Crystal & Symmetry & Case & Method & Remark & Calculated lowest direct bandgap [eV] & expt. \\
\hline
trigonal ordered MoS$_{0.5}$SeTe$_{0.5}$ & #156 & - & rev-vdW-DF2 & - & 0.490 & - \\
orthorhombic V$_{2}$O$_{5}$ & #55 & at a pressure of 10 GPa & PW91 & - & 0.781 & V2O5 (Pmmn) at ambient pressure: smallest direct gap = 2.3 eV (powder, diffuse reflectance) \\
trigonal PbHgTe$_{2}$ & #156 & - & HSE06 hybrid DFT & doubtful: the step to a band edge, which was taken from another method's bands, may not hold here & 1.078 & - \\
rhombohedral Na$_{6}$PBi & #166 & (0001) plane strained biaxially by +2.4% & HSE06 hybrid DFT & - & 0.404 & - \\
monoclinic SnSSe & #10 & - & B3PW91 & - & 2.046 & - \\
Sn7Si5 & C2 & - & HSEsol & - & 0.836 & - \\
rhombohedral InGaO$_{3}$ & #155 & (10-10) plane strained biaxially by -2.25% & DFT (PBE) & - & 1.700 & unstrained InGaO3 (β-Ga2O3 type, C2/m): band gap = 3.3 eV (approximate) \\
BaSrP4O12 & P2/m & - & RPBE & - & 5.577 & - \\
fluorite TiO2 & Fm-3m & - & revTPSS & - & 1.843 & TiO2 (anatase, I41/amd): smallest direct gap = 3.5 eV \\
monoclinic SnSi$_{2}$O$_{6}$ & #5 & (001) plane strained biaxially by +1.5% & HSE06@PBE & - & 5.428 & - \\
tetragonal ordered Cs$_{0.25}$Rb$_{0.75}$Cl$_{0.5}$Br$_{0.5}$ & #139 & - & DFT-LDA & - & 4.380 & - \\
zinc-blende GaN & - & (001) plane strained biaxially by +2.4% & GW (G₀W₀@PBE) & - & 2.586 & unstrained GaN (β, F-43m): band gap = 3.23 eV (300 K, direct) \\
orthorhombic ordered Hf$_{0.25}$Zr$_{0.75}$O$_{2}$ & #65 & at the lattice parameters of HfSn$_{3}$O$_{8}$ & DFT (PBE) & - & 3.692 & - \\
monoclinic ordered Hg$_{0.25}$Cd$_{0.75}$S & #6 & at a pressure of 4.5 GPa & r2SCAN meta-GGA & - & 1.245 & - \\
tetragonal Bi$_{2}$O$_{2}$Se & #139 & uniaxial strain ∥ [001]: +1.5%, transverse dimensions constant & HSEsol & - & 1.982 & - \\
monoclinic BaYbMg$_{4}$Bi$_{4}$ & #12 & - & DFT (PBEsol) & 4f levels left out & 0.345 & - \\
cubic ordered Sc$_{0.75}$In$_{0.25}$N & #221 & - & DFT (PBE) & - & 0.718 & - \\
monoclinic Cs$_{4}$PbSnSe$_{6}$ & #8 & (001) plane strained biaxially by +1% & HSE06@PBE & - & 1.906 & - \\
clinopyroxene MgGeO$_{3}$ & - & uniaxial strain ∥ [001]: +3.6%, transverse dimensions constant & DFT-LDA & - & 2.449 & unstrained MgGeO3 (Pbca): optical gap = 5.68 eV (polycrystal, 295 K, diffuse reflectance) \\
orthorhombic La$_{2}$Ti$_{2}$O$_{7}$ & #36 & (010) plane strained biaxially by -0.5% & DFT (PBEsol) & - & 2.917 & unstrained La2Ti2O7 (layered perovskite, P21): band gap = 4.05 eV (powder, UV-Vis diffuse reflectance) \\
tetragonal Au$_{2}$ZnO$_{4}$ & #141 & - & HSE06 hybrid DFT & - & 3.194 & - \\
tetragonal ordered MgS$_{0.25}$Te$_{0.75}$ & #115 & - & HSE06@PBE & - & 2.837 & - \\
monoclinic ordered MoS$_{1.25}$Se$_{0.75}$ & #6 & ordered Pm structure with 25% unlike-atom pairs & HSE06 hybrid DFT & - & 1.766 & - \\
orthorhombic SnSi$_{2}$Ge$_{3}$ & #44 & -0.5% uniaxial strain parallel to [001] & HSE06@PBE & - & 1.161 & - \\
orthorhombic ordered Ga$_{0.5}$Al$_{0.5}$BN$_{2}$ & #25 & - & HSE06 hybrid DFT & - & 4.049 & - \\
hexagonal GaP & - & +2.4% uniaxial strain parallel to [11-20] & DFT-LDA & - & 1.003 & GaP (P63mc): band gap = 2.19 eV (nanostructure, film, 10 K, photoluminescence excitation) \\
orthorhombic InB$_{3}$N$_{3}$As & #25 & - & MS2 & - & 0.620 & - \\
trigonal ordered Sc$_{0.5}$Al$_{0.5}$N & #156 & - & HSE03 & - & 4.237 & - \\
Bi2SeTe2 & - & sheet & HSE06 hybrid DFT & - & 1.781 & - \\
hexagonal RbLiSO$_{4}$ & #173 & - & AM05 & - & 5.467 & - \\
orthorhombic Ta$_{2}$O$_{5}$ & #55 & - & HSE06@PBE & - & 4.864 & Ta2O5 (Amm2): band gap = 4.0 eV (powder, diffuse reflectance) \\
rhombohedral LuGa$_{2}$AlS$_{6}$ & #146 & (0001) plane strained biaxially by +3% & rev-vdW-DF2 & - & 1.085 & - \\